* ZrO2 in P42/nmc: r2SCAN meta-GGA formation energy -3.7 eV per atom [experiment: ZrO2 (α, monoclinic, P21/c): formation enthalpy -263.04 kcal/mol (single crystal, 298.15 K)]
* wurtzite MgTe, at 3 gigapascals: HSE06 hybrid DFT computed smallest direct gap 3.497 eV [experiment: MgTe (β, wurtzite, P63mc) at ambient pressure: band gap 3.49 eV (direct)]
* CaRu2Ge2 in I4/mmm: MACE-MPA-0 (machine-learned potential) volume 19 Å³ per atom
* WN in #186: r2SCAN meta-GGA volume 12 Å³ per atom [experiment: WN (P-6m2): volume 10.23 Å³/atom (diffraction)]